formula, symmetry, method, remark, result, observed
SrZr4N6, Cmcm, DFT-HSE06, -, calculated smallest direct gap 1.42 eV; calculated SOC-corrected band gap 1.42 eV, -
Te2SO4F6, P212121, DFT-r2SCAN, -, calculated smallest direct gap 4.76 eV; calculated SOC-corrected band gap 4.56 eV, -
RaCoP2O7, P-1, DFT-HSE06, -, calculated smallest direct gap 4.97 eV; calculated SOC-corrected band gap 4.94 eV, -
Sr2SnTe2S2, P21/m, DFT-HSE06, -, calculated smallest direct gap 1.21 eV; calculated SOC-corrected band gap 0.86 eV; calculated minimum vertical band gap in the presence of SOC 1.13 eV, -
phase III TlNO3, -, DFT-r2SCAN, -, calculated smallest direct gap 3.40 eV; calculated SOC-corrected band gap 3.25 eV, -
C4O2SCl4, C2/c, DFT-HSE06, -, calculated smallest direct gap 3.11 eV; calculated SOC-corrected band gap 3.04 eV, -
BaAgAsS4, I-4, DFT-HSE06, -, calculated smallest direct gap 2.63 eV; calculated SOC-corrected band gap 2.59 eV, -
KHgAuS2, P2/c, DFT-HSE06, -, calculated smallest direct gap 2.92 eV; calculated SOC-corrected band gap 2.39 eV; calculated minimum vertical band gap in the presence of SOC 2.88 eV, -
Rb2CaCd2O4, C2/m, DFT-HSE06, -, calculated smallest direct gap 2.60 eV; calculated SOC-corrected band gap 2.54 eV, -
Tl2Ag2GeTe4, Fmm2, DFT-HSE06, -, calculated smallest direct gap 0.91 eV; calculated SOC-corrected band gap 0.57 eV; calculated minimum vertical band gap in the presence of SOC 0.69 eV, -
Sr2MgWO6, P21/c, DFT-r2SCAN, -, calculated smallest direct gap 3.47 eV; calculated SOC-corrected band gap 3.43 eV, "Sr2MgWO6 (I4/m): optical gap = 3.6 eV (onset of absorption, approximate), optical gap = 3.6 eV (at room temperature, from the onset of optical absorption)"
PtAsP, P213, DFT-HSE06, -, calculated smallest direct gap 1.79 eV; calculated SOC-corrected band gap 1.11 eV; calculated minimum vertical band gap in the presence of SOC 1.79 eV, -
Mn3Si2Te6, P-31c, DFT-HSE06, -, calculated smallest direct gap 1.61 eV; calculated SOC-corrected band gap 1.03 eV, -
Mn2Si4O11, P-1, DFT-HSE06, -, calculated smallest direct gap 3.91 eV, -
SrCoOsO6, P312, DFT-HSE06, -, calculated smallest direct gap 1.75 eV, -
Zn2MnWO6, P21/c, DFT-HSE06, -, calculated smallest direct gap 2.66 eV; calculated SOC-corrected band gap 2.52 eV, -
HfTeS4, P2/m, DFT-HSE06, -, calculated smallest direct gap 1.61 eV; calculated SOC-corrected band gap 1.47 eV; calculated minimum vertical band gap in the presence of SOC 1.51 eV, -
Er2H2IBr3, P3m1, DFT-HSE06, 4f levels left out, calculated smallest direct gap 4.11 eV; calculated SOC-corrected band gap 3.78 eV; calculated minimum vertical band gap in the presence of SOC 3.78 eV, -
Sn3W(PO4)6, R3, DFT-HSE06, -, calculated smallest direct gap 4.21 eV; calculated SOC-corrected band gap 4.08 eV; calculated minimum vertical band gap in the presence of SOC 4.10 eV, -
C9H9BrO, P21/c, DFT-HSE06, -, calculated smallest direct gap 5.00 eV; calculated SOC-corrected band gap 4.99 eV, -
TlI-type TlBr, -, GW (G₀W₀@r2SCAN), -, calculated smallest direct gap 3.56 eV; QP weight at the VBM 0.79; Z factor at the conduction band edge 0.82; calculated SOC-corrected band gap 3.26 eV; calculated minimum vertical band gap in the presence of SOC 3.33 eV, "TlBr (Pm-3m): smallest direct gap = 3.05 eV (optical), band gap = 2.7 eV"
Rb2CdU2Te6, C2/m, DFT-HSE06, -, calculated smallest direct gap 1.89 eV, -
BaAu2SnSeS3, P1, DFT-HSE06, -, calculated smallest direct gap 1.73 eV; calculated SOC-corrected band gap 1.42 eV; calculated minimum vertical band gap in the presence of SOC 1.69 eV, -
ZnAu2Br4, I-42m, r2SCAN+rVV10, -, calculated smallest direct gap 1.00 eV; calculated SOC-corrected band gap 0.85 eV, -
La2MgZrO6, R-3, DFT-HSE06, -, calculated smallest direct gap 6.08 eV; calculated SOC-corrected band gap 6.05 eV, -
Cd3(AsO4)2, P21/c, DFT-HSE06, -, calculated smallest direct gap 3.69 eV; calculated SOC-corrected band gap 3.49 eV, -
Cs2Ag2HfS4, C222, DFT-HSE06, -, calculated smallest direct gap 3.66 eV; calculated SOC-corrected band gap 3.15 eV; calculated minimum vertical band gap in the presence of SOC 3.64 eV, -
TbB3O6, Pbcn, DFT-r2SCAN, 4f levels left out, calculated smallest direct gap 6.03 eV, -
Mn2P2O7, P21/c, DFT-HSE06, -, calculated smallest direct gap 5.14 eV, -
Na5TaO5, C2/c, DFT-HSE06, -, calculated smallest direct gap 4.12 eV; calculated SOC-corrected band gap 4.12 eV; calculated minimum vertical band gap in the presence of SOC 4.12 eV, -
In2Sn3Br8, C2/m, r2SCAN+rVV10, -, calculated smallest direct gap 1.81 eV; calculated SOC-corrected band gap 1.76 eV, -
K2S2O7, C2/c, GW (G₀W₀@r2SCAN), -, calculated smallest direct gap 9.58 eV; QP weight at the VBM 0.82; Z factor at the conduction band edge 0.87, -